First-principles data

## rhombohedral Cu3Rh3S8 [R-3m]
DFT (r2SCAN) results
calculated band gap E_g: 0.00 eV

## WO(P2O7) [P21/c]
DFT (r2SCAN) results
calculated band gap E_g: 2.94 eV

## monoclinic Cs2ZnZr2F12·6H2O [P21/c]
hybrid DFT (HSE06) results
calculated band gap E_g: 7.68 eV

## monoclinic Cu3Se2Cl [Cc]
hybrid DFT (HSE06) results
calculated band gap E_g: 0.00 eV

## Sr5Nb4O15 [P-3m1]
hybrid DFT (HSE06) results
calculated band gap E_g: 4.06 eV
measured: Sr5Nb4O15 (P-3c1): band gap 4.04 eV (powder, diffuse reflectance onset)

## apatite-type Sr5(AsO4)3Cl
hybrid DFT (HSE06) results
calculated band gap E_g: 5.96 eV

## hexagonal RuTa3S6 [P6322]
hybrid DFT (HSE06) results
calculated band gap E_g: 0.00 eV

## Rb2NaVOF5 [I4mm]
hybrid DFT (HSE06) results
calculated band gap E_g: 4.18 eV